1. calcite-type GaBO3: PBE crystal density 4.785 g/cm3, mean nearest-neighbour distance 1.512 angstrom, unit-cell edge length a 4.628 angstrom, cell parameter along the c axis 14.43 angstrom, average distance from the Ga site to its 6 nearest neighbors 2.023 angstrom [lab value: a = 4.566, c = 14.176 Å (100 K, diffraction)]
2. VWCN (P3m1): PBEsol crystal density 11.44 g/cm3, mean nearest-neighbour distance 2.118 angstrom, unit-cell edge length a 2.827 angstrom, cell parameter along the c axis 5.468 angstrom, average distance from the V site to its 6 nearest neighbors 2.110 angstrom
3. TlGaSeTe (P4/mbm): PBEsol crystal density 7.267 g/cm3, mean nearest-neighbour distance 2.679 angstrom, unit-cell edge length a 8.163 angstrom, cell parameter along the c axis 6.593 angstrom
4. Co3Fe2 (C2/m): PBEsol crystal density 8.934 g/cm3, mean nearest-neighbour distance 2.449 angstrom, unit-cell edge length a 7.832 angstrom, unit-cell edge length b 3.482 angstrom, cell parameter along the c axis 5.537 angstrom, ∠(a, c) of the conventional cell 134.7 °